First-principles data

Compound; Space group; System; Functional; Remark; Result; expt.
LaLuO3; P3m1; at 12 GPa; HSE06@PBE; -; computed direct band gap 6.500 eV; LaLuO3 (perovskite, Pnma) at ambient pressure: optical gap 5.6 eV
K₂Tl₃InBr₆ (potassium thallium indium bromide); No. 5; -; DD-RSH-CAM+SOC; -; computed direct band gap 3.838 eV; -
MgRbSbBr₆; No. 149; -; HSE; -; computed direct band gap 3.847 eV; -
Cu6SnWSe4S4; Imm2; +2.4% biaxial strain in the (010) plane; HSE; -; "computed direct band gap 1.301 eV; total energy per atom referenced to zero strain 6.802 meV atom⁻¹; ⟨σ_∥⟩ (tension positive) 2.059 GPa"; -
Mg₂ZnN₂ (magnesium zinc nitride); No. 139; ε_[100] = +1%, uniaxial; HSE; -; computed direct band gap 1.379 eV; -
Cs₃Rb₅Te₄ (cesium rubidium telluride); No. 6; -; GGA-PBEsol; -; computed direct band gap 1.710 eV; -
Al₂CuAsS₂; No. 119; -; evGW0@r²SCAN; -; computed direct band gap 1.786 eV; -
CdO (cadmium oxide); No. 160; ε_[0001] = +2%, uniaxial; r²SCAN; doubtful: the gap is so narrow that the bands may be crossed or inverted; computed direct band gap 0.106 eV; unstrained CdO (cubic, Fm-3m): smallest direct gap 2.27 eV
Cu2YGaSe4; I-42m; -; WC; -; computed direct band gap 0.957 eV; -
Li₃ClI₂; No. 44; (001) plane strained biaxially by +1.5%, remaining dimensions unchanged; r²SCAN; -; computed direct band gap 4.816 eV; -
delafossite silver indium oxide; No. 166; uniaxial ε_[1-100] = +2.4%, ε_⊥ = 0; HSE; -; "computed direct band gap 2.444 eV; total energy per atom referenced to zero strain 4.666 meV atom⁻¹; tension-positive uniaxial stress 4.116 GPa"; unstrained AgInO2 (3-layer polytype, R-3m): smallest direct gap 3.0 eV (powder, diffuse reflectance)
Ga₄PAsSb₂; No. 25; -; r²SCAN; -; computed direct band gap 0.384 eV; -
HfSnS₄ (hafnium tin sulfide); No. 156; -; SCAN0; -; computed direct band gap 3.600 eV; -
β-beryllium oxide; -; -; CAM-B3LYP; -; computed direct band gap 12.64 eV; "BeO (P63mc): band gap 10.59 eV (ground-state structure, not zinc-blende; at Γ)"
InNbO₄ (indium niobate); No. 30; (001) plane strained biaxially by +2.4%, remaining dimensions unchanged; DD-r²SCANH; -; computed direct band gap 5.381 eV; -
trirutile zinc tantalate; -; -; HSE; -; computed direct band gap 4.455 eV; ZnTa2O6 (Pbcn): band gap 4.36 eV
MgB₂SiO₆; No. 148; -; HSE; -; computed direct band gap 8.120 eV; -
OsGe (osmium germanide); No. 198; -; DFT-LDA; -; computed direct band gap 0.385 eV; -
MgInAlO₄ (magnesium indium aluminum oxide); No. 160; -; HSE; -; computed direct band gap 4.533 eV; -
MgZnO2; I41/amd; -; HSE06@PBE; -; computed direct band gap 4.773 eV; MgZnO2 (alloy, P63mc): band gap 4.5 eV (film)
Zn₃Be₂Se₄Te; No. 44; -; HSEsol+SOC; -; computed direct band gap 2.216 eV; -
Cs₃RbPd₂Te₄ (cesium rubidium palladium telluride); No. 5; under 1 GPa; revPBE0; -; computed direct band gap 2.224 eV; -
HgCu₂SiSeTe₃; No. 8; -; HSE; -; computed direct band gap 0.830 eV; -
Cs2Ag3H5; C2/m; -; HSE; -; computed direct band gap 2.360 eV; -
Rb₂KTlI₄ (rubidium potassium thallium iodide); No. 10; ε_[100] = -2.4%, uniaxial; LAK; -; computed direct band gap 3.880 eV; -
TiLiNO; No. 187; cell parameters taken from LiZrNO; HSE; -; computed direct band gap 1.485 eV; -
Al₄CO₄ (aluminum tetraoxycarbide); No. 36; under biaxial strain of +1% in the (001) plane; HISS; -; computed direct band gap 5.918 eV; -
CaNiF6; R-3; +4.5% uniaxial strain along [1-100], other dimensions held; DD-r²SCANH; -; computed direct band gap 6.855 eV; -
SnSi₇ (tin silicide); No. 25; -; HSE; -; computed direct band gap 0.962 eV; -
Hg2CdTe3; Imm2; on the lattice of Hg2ZnTe3; r²SCAN; -; computed direct band gap 0.208 eV; -
Mg₂Cd₂ZnS₅ (magnesium cadmium zinc sulfide); No. 119; -; HSE; -; computed direct band gap 3.023 eV; -
Sc₃AlN₄ (scandium aluminum nitride); No. 12; -; HSE; -; computed direct band gap 2.398 eV; -